DFT results

DFT-PBE run on AlB2-type LuB2 (space group P6/mmm) finished: electronic DOS in a window of about ±0.2 eV centered on the Fermi energy = 0.289 states/eV per atom, mean magnitude of the group velocity on the Fermi surface = 6.827 10⁵ m/s, Drude plasma energy ħω_p averaged over directions = 5.748 eV, Drude ħω_p (ab-plane component) = 5.824 eV, intraband plasma frequency ω_p (E ∥ c) = 5.593 eV, orientationally averaged ρλ figure of merit = 10.54 10⁻¹⁶ Ω m²
MS2 run on CdSe (space group Fm-3m) (remark: doubtful: it includes the strain energy of another functional's geometry) finished: E − E_WZ = 97.64 meV/atom
GW (G0W0@PBE) run on rutile MgF2 (space group P42/mnm), at 6 GPa finished: calculated band gap = 11.74 eV; vs experiment: MgF2 (P42/mnm) at ambient pressure: band gap = 12.4 eV (reflectance)
HSE06@PBE run on nitratine (NaNO3) finished: calculated minimum direct energy gap = 5.479 eV
DFT-r2SCAN run on SrGaSiH (space group P3m1) finished: formation energy = -0.50 eV atom⁻¹
DFT-PBE run on tetragonal ZrH2, uniaxial strain ∥ [100]: -3.6% finished: V/N = 9.2 Å^3/atom; vs experiment: unstrained ZrH2 (I4/mmm): volume = 9.25 Å³/atom (diffraction)
DFT-HSE06 run on InAl2NAs2 (space group I-4m2), +2% biaxial strain in the (001) plane finished: calculated minimum direct energy gap = 0.608 eV
BLYP+D3 run on CsO (space group Immm), +1.2% biaxial strain in the (001) plane finished: calculated band gap = 1.79 eV
DFT-PBE run on α-MoB2 finished: electronic DOS in a window of about ±0.2 eV centered on the Fermi energy = 0.500 states/eV per atom, mean magnitude of the group velocity on the Fermi surface = 6.372 10⁵ m/s
DFT-PBEsol run on CdZn2SSe2 (space group I-4m2), using the MgZn2SSe2 cell parameters finished: average nearest-neighbor distance ⟨d_NN⟩ = 2.406 Å, avg. NN distance at the Cd site (4 neighbors) = 2.587 Å
DFT-PBEsol run on Ti2HfCN2 (space group P3m1) finished: electrical resistivity at 300 K = 20.8 μΩ·cm
DFT-PBEsol run on Be (space group P63/mmc), +2.4% uniaxial strain along [0001] (remark: doubtful) finished: strain energy per atom = 5.409 meV/atom
DFT-PBEsol run on AgSn2 (space group Fm-3m), using the PtSn2 cell parameters finished: average nearest-neighbor distance ⟨d_NN⟩ = 2.796 Å, avg. NN distance at the Ag site (8 neighbors) = 2.796 Å
GLLB-SC run on GaAlN2 (space group P3m1) finished: hole effective mass (harmonic mean over directions) = 0.896 m0
DFT-PBEsol run on LiC (space group Immm), biaxial ε_∥ = +1.6%, (001) plane finished: aggregate compressional wave velocity V_P = 7.610 km/s, S-wave velocity of the polycrystalline material = 4.620 km/s, elastic-constant Debye temperature T_D = 669.8 K
DFT-PBEsol run on Rb2PtSe2 (space group Immm) (remark: without LO-TO splitting) finished: highest optical phonon frequency at Γ = 219 cm⁻¹